DFT results

rock salt rubidium bromide, (110) surface plane, 12.4 Å film
functional: PBE0@PBE
VBM depth below vacuum: 6.71 eV

NaCl-type lanthanum monophosphide, (001) surface plane, 15.1 Å film
functional: DFT-PBEsol
remark: doubtful: it includes the strain energy of another functional's geometry
γ<sub>surf</sub>: 0.70 J/m^2

C49 zirconium disilicide, (001) surface plane, 9.1 Å film
functional: DFT-PBE
remark: doubtful: it includes the strain energy of another functional's geometry
γ<sub>surf</sub>: 1.49 J/m^2

tungsten(IV) telluride [No. 31], freestanding sheet, 2 layers
functional: PBE+D3(BJ)
cleaving energy: 0.59 J/m^2

NbMn intermetallic [No. 166], (10-10) surface plane, 3.4 Å film
functional: DFT-PBE
remark: doubtful
γ<sub>surf</sub>: 1.98 J/m^2

wurtzite MgO [P63mc], (10-10) surface, 8.6 Å film
functional: DFT-PBEsol
average nearest-neighbor distance ⟨d<sub>NN</sub>⟩: 1.921 Å
film thickness t from the outermost nuclear positions: 6.529 Å
shortest interatomic contact: 1.886 Å

ordered Hf<sub>0.4</sub>Zr<sub>0.4</sub>Ti<sub>0.2</sub>N [No. 166], B replacing N (BN) (next to 3 Hf and 3 Zr), 6.67% B
functional: DFT-PBEsol
DOS within ~0.4 eV of E<sub>F</sub>: 0.326 states/eV per atom

BiSbSeTe<sub>2</sub>, freestanding sheet
functional: HSE06@PBE
remark: doubtful
VBM depth below vacuum: 5.27 eV

In2Ga3P3As2 [Cm], neutral In-on-Ga antisite (next to 1 As and 3 P), 30-atom cell, from the pure elements
functional: DFT-r2SCAN
remark: doubtful: it includes the strain energy of another functional's geometry
formation enthalpy: 0.08 eV

TiMoSSe<sub>3</sub> [No. 156], Sb replacing Se (SbSe) (site 1 of 3), 1 in 12
functional: PBE+D3(BJ)
substitution energy E<sub>sub</sub>: 1.44 eV

Sn<sub>2</sub>PtS<sub>2</sub>Se<sub>4</sub> [No. 8], freestanding sheet, 2 layers
functional: PBE+D3(BJ)
average nearest-neighbor distance ⟨d<sub>NN</sub>⟩: 2.546 Å
z<sub>max</sub> − z<sub>min</sub> of the atomic positions: 8.991 Å
avg. interlayer spacing: 5.748 Å

Bi4Se3Te3 [C2/m]
functional: r²SCAN+D3(BJ)
mass density: 7.542 g/cm3
average nearest-neighbor distance ⟨d<sub>NN</sub>⟩: 2.955 Å
a-axis lattice constant: 20.43 Å
cell parameter along the b axis: 4.269 Å
unit-cell edge length c: 7.396 Å
conventional-cell β: 96.50 degrees

Al<sub>5</sub>P<sub>3</sub>N<sub>2</sub> [No. 160], (11-20) surface plane, 3.6 Å film
functional: DFT-PBEsol
VBM depth below vacuum: 5.50 eV

geversite (platinum diantimonide)
functional: DFT-PBE
volume: 23.4 Å³/atom
observed: volume 22.28 Å³/atom (diffraction)

Rb2KScH6 [Fm-3m]
functional: DFT-PBE
lowest optical-branch frequency at the BZ center (negative for an imaginary mode): -103.1 cm^-1
direction-averaged optical dielectric constant: 3.013
zero-frequency electronic refractive index (directional average): 1.736
signed birefringence (n<sub>ε</sub> − n<sub>ω</sub>): 0.000

hafnium nickel silicide HfNiSi<sub>2</sub> [No. 31], Al replacing Ni (AlNi), 25% Al
functional: DFT-PBE
DOS within ~0.4 eV of E<sub>F</sub>: 0.429 states/eV per atom

MgZnO2 [Pmn21], neutral Zn interstitial, 32-atom cell
functional: HSE06@PBE
calculated maximum gap around the Fermi energy: 2.164 eV
calculated occupied-unoccupied gap: 2.164 eV
observed: MgZnO2 (alloy, P63mc): band gap 4.5 eV (film)

KNiPS4 [P42/mnm], neutral P vacancy, 28-atom cell
functional: DFT-PBEsol
M<sub>tot</sub> per cell: 1.001 Bohr magnetons
maximum local spin moment: 0.342 Bohr magnetons

TaSiC<sub>2</sub> [No. 160], (11-20) surface plane, 9.6 Å film
functional: DFT-PBE
remark: doubtful: it includes the strain energy of another functional's geometry
γ<sub>surf</sub>: 1.88 J/m^2

Sr4Pt3AuAs4 [Pmm2], neutral Pt vacancy (site 2 of 3), 24-atom cell
functional: revTPSS
remark: doubtful
DOS within ~0.4 eV of E<sub>F</sub>: 0.388 states/eV per atom

Ga<sub>2</sub>NAs [No. 31], (100) surface plane, 5.4 Å film
functional: DFT-r2SCAN
average nearest-neighbor distance ⟨d<sub>NN</sub>⟩: 2.042 Å
film thickness t from the outermost nuclear positions: 4.546 Å
shortest interatomic contact: 1.873 Å

BaSrSnTiO<sub>6</sub> [No. 47]
functional: DFT-PBE
calculated energy band gap: 2.72 eV

CSi<sub>7</sub> [No. 8], (010) surface plane, 7.3 Å film
functional: DFT-r2SCAN
DOS within ~0.2 eV of E<sub>F</sub>: 0.161 states/eV per atom

IrNi<sub>2</sub>Cu intermetallic [No. 47], (110) surface plane, 8.4 Å film
functional: PET-OMat-S (machine-learned potential)
γ<sub>surf</sub>: 1.92 J/m^2